{"formula": "ZnO", "sg": "No. 87", "lab value": "ZnO (P63mc): volume = 11.90 Å³/atom (298 K, diffraction)", "xc": "rigid-ion Morse (force field)", "volume [Å³ per atom]": 13.8}
{"formula": "In2SnS", "sg": "No. 43", "xc": "SevenNet-0 (machine-learned potential)", "volume [Å³ per atom]": 32.4}
{"formula": "TiNb2TaC4", "sg": "No. 10", "case": "+3.6% shear strain between [100] and [010]", "xc": "DFT-r2SCAN", "calculated band gap [eV]": 0.00}
{"formula": "Th2NiSnN2As2", "sg": "No. 115", "xc": "BEEF-vdW", "density of states within about 0.2 eV of the Fermi level [states/eV per atom]": 0.214}
{"formula": "Rh2AgGe", "sg": "No. 225", "xc": "PBEsol+DMFT", "largest lasting moment of a d shell in the paramagnet [μB]": 0.062, "largest instantaneous moment of a d shell [μB]": 1.179, "mass enhancement of the quasiparticles": 1.175}
{"formula": "CsSrBi", "sg": "No. 129", "case": "at 2 GPa", "xc": "PBEsol+D3(BJ)", "volume [Å³ per atom]": 41.0}
{"formula": "Ca2GaNbO6", "sg": "No. 87", "xc": "DFT-r2SCAN", "calculated smallest direct gap [eV]": 4.174}
{"formula": "Tl2Bi2Se5", "sg": "P-3m1", "xc": "DFT (LDA)", "density of states within about 0.2 eV of the Fermi level [states/eV per atom]": 0.335}